{"formula": "CuNbO₃ (copper niobium oxide)", "sg": "C2/m, #12", "case": "compare: unasked", "xc": "LDA", "V_LDA [Å³/atom]": 13.21, "formation energy in the local density approximation [eV atom⁻¹]": -2.196, "measured": "volume = 13.54 Å³/atom (diffraction)"}
{"formula": "KLi₆AsSe₂", "sg": "R-3m, #166", "case": "compare: mixture", "xc": "LDA", "V_LDA [Å³/atom]": 16.84, "formation energy in the local density approximation [eV atom⁻¹]": -1.060}
{"formula": "CsInTe₃ (cesium indium telluride)", "sg": "P2₁/c, #14", "case": "compare: mixture", "xc": "LDA", "V_LDA [Å³/atom]": 38.10, "formation energy in the local density approximation [eV atom⁻¹]": -0.537}
{"formula": "Ba₂SrV₂O₈ (barium strontium vanadium oxide)", "sg": "R-3m, #166", "case": "compare: mixture", "xc": "LDA", "V_LDA [Å³/atom]": 14.46, "formation energy in the local density approximation [eV atom⁻¹]": -3.172}
{"formula": "Fe-Al compound FeAl₃", "sg": "P4₂/mnm, #136", "case": "compare: mixture", "xc": "LDA", "V_LDA [Å³/atom]": 14.84, "formation energy in the local density approximation [eV atom⁻¹]": -0.352, "measured": "FeAl3 (C2/m): formation enthalpy = -105 kJ/mol, or -0.273 eV/atom (298 K)"}
{"formula": "TiSi2O6", "sg": "C2", "case": "compare: mixture", "xc": "LDA", "V_LDA [Å³/atom]": 13.81, "formation energy in the local density approximation [eV atom⁻¹]": -3.138}
{"formula": "ReO₃Br", "sg": "Cm, #8", "case": "compare: mixture", "xc": "LDA", "V_LDA [Å³/atom]": 16.52, "formation energy in the local density approximation [eV atom⁻¹]": -1.385}
{"formula": "LiTl₂GaF₆ (lithium thallium gallium fluoride)", "sg": "Fm-3m, #225", "case": "compare: mixture", "xc": "LDA", "V_LDA [Å³/atom]": 12.86, "formation energy in the local density approximation [eV atom⁻¹]": -2.547}